Simulation summary

Within AM05, cubic Zn$_4$SO$_3$ (Pm$\bar{3}$m, No. 221) is found to have an atomic volume of 11.3 Å^3/atom. A freestanding sheet of α-GeSe (layer number N = 1) was studied in HSE06@PBE, where its VBM depth below vacuum equals 4.75 eV. In the lab, GeSe (orthorhombic layered, Pnma) shows an ionisation energy of 5.48 eV (XPS).